Computed values

According to Boltzmann equation in r2SCAN, NiOsO4 in Cmmm, #65 (temperature: 300) has a r2SCAN BTE mode-averaged phonon linewidth normalized by frequency at room temperature of 1.07 % and a r2SCAN BTE coherent share of κ_lat at room temperature of 0.72 %.
At the r²SCAN level, Co3Os in P-6m2, #187 shows an atomic volume of 11.8 Å^3/atom.
According to r²SCAN, YMnSi in P4/nmm, #129 has a r2SCAN saturation magnetization μ_0M_s of 0.00 T.
According to r2SCAN+DMFT at 600 K with a fixed double counting, paramagnetic, V5Te8 in C2/m, #12 has a charge gap of the paramagnetic DMFT solution of 0.0 eV, an instantaneous local moment from dynamical mean-field theory of 2.677 μB and a DMFT local moment m_loc on long timescales of 2.31 μB.
At the an optimally tuned hybrid (PBE-based, with a spin-orbit correction) level, SrZn2N2 in P-3m1, #164 shows an offset of the lowest direct gap above the band gap, calculated with the optimally tuned hybrid of 0.00 eV.
According to r²SCAN, MoRu4Ga3 in Im-3m, #229 has a bulk modulus B0 of 248 GPa.
According to r²SCAN, α-MnAs has a magnetization M of 1.83 μ_B/atom. When MnAs (P63/mmc) is measured, the saturation moment per atom is 1.7 μB (hexagonal NiAs-type, single crystal, 0 K, magnetization).
At the r²SCAN level, MgMoN2 (0001) in P63/mmc, #194 shows an E_surf of 2.73 J/m^2.
At the r2SCAN+U level, gamma-Cu2V2O7 shows a magnetization M of 0.00 μ_B/atom.
At the r²SCAN level, Ca5Ge3 in I4/mcm, #140 (temperature: 1170, phases: both) shows a volume of the crystal at 1170 K from ab initio molecular dynamics of 29.11 Å^3/atom.
At the SCAN level, B3 BeTe shows a formation energy of -0.44 eV per atom.
According to r²SCAN, Sr3FeO6 in P21/c, #14 (remark: the magnetic order is undecided) has a magnetization M of 0.40 μ_B/atom.